Task: estimate the PBEsol result for magnesium hafnate in I4/mcm.
Answer: lattice parameter along the a axis 5.531 Å, lattice constant c 7.955 Å, density 6.845 g/cm³ and avg. NN distance r_NN 2.097 Å

Q: What does PBE give for SnGeSi in Cm (biaxially strained by +0.8% in the (001) plane)?
A: The lattice parameter along the a axis is 14.04 Å, the lattice parameter b is 4.240 Å, the lattice constant c is 5.938 Å, the density is 4.562 g/cm³, the avg. NN distance r_NN is 2.488 Å and the minimum distance from Si to its nearest neighbors is 2.374 Å.

Q: What does PBE give for beta-germanium nitride in P63/m?
A: The lattice parameter along the a axis is 8.157 Å, the lattice constant c is 3.124 Å, the density is 5.054 g/cm³ and the avg. NN distance r_NN is 1.860 Å.
Measurements on it find a = 8.038, c = 3.074 Å (β). Measurements on Ge3N4 (phase not stated) find a density of 5.25 g/cm³ (300 K).

Q: What does PBEsol give for GaMnCu2Se4 in I-4 (uniaxial strain ∥ [001]: +0.5%)?
A: The lattice parameter along the a axis is 5.511 Å, the lattice constant c is 11.24 Å, the density is 5.521 g/cm³, the avg. NN distance r_NN is 2.390 Å, the minimum distance from Ga to its nearest neighbors is 2.429 Å and the longest Ga–neighbour distance in the first coordination sphere is 2.429 Å.

Q: What does PBEsol give for Ge3Si3N8 in Imm2 (-2.25% biaxial strain in the (001) plane)?
A: The lattice parameter along the a axis is 5.524 Å, the lattice parameter b is 5.547 Å, the lattice constant c is 8.158 Å, the density is 5.503 g/cm³, the avg. NN distance r_NN is 1.844 Å and the minimum distance from Ge to its nearest neighbors is 1.846 Å.

Q: What does PBE+D3(BJ) give for ZrCl4 in P2/c (+0.75% biaxial strain in the (010) plane)?
A: The lattice parameter along the a axis is 6.372 Å, the lattice parameter b is 7.367 Å, the lattice constant c is 6.255 Å, the density is 2.782 g/cm³, the avg. NN distance r_NN is 2.397 Å and the minimum distance from Cl to its nearest neighbors is 2.326 Å.
Experiment gives ZrCl4 (P2/c) a = 6.361, b = 7.407, c = 6.256 Å (X-ray diffraction, on the paper's own axes). Experiment gives unstrained ZrCl4 (P2/c) a density of 2.8 g/cm³ (298 K).

Task: estimate the PBEsol result for CoMnTa6C8 in C2/m (biaxially strained by +2% in the (100) plane).
Answer: lattice parameter along the a axis 11.81 Å, lattice parameter b 4.487 Å, lattice constant c 6.477 Å, density 13.04 g/cm³, avg. NN distance r_NN 1.885 Å and minimum distance from Co to its nearest neighbors 2.067 Å

Task: estimate the PBE result for a 2D sheet of MoSnSe4.
Answer: lattice parameter along the a axis 3.443 Å, lattice parameter b 6.689 Å, avg. NN distance r_NN 2.592 Å, thickness excluding van der Waals radii 3.359 Å, minimum distance from Se to its nearest neighbors 2.528 Å and longest Se–neighbour distance in the first coordination sphere 2.844 Å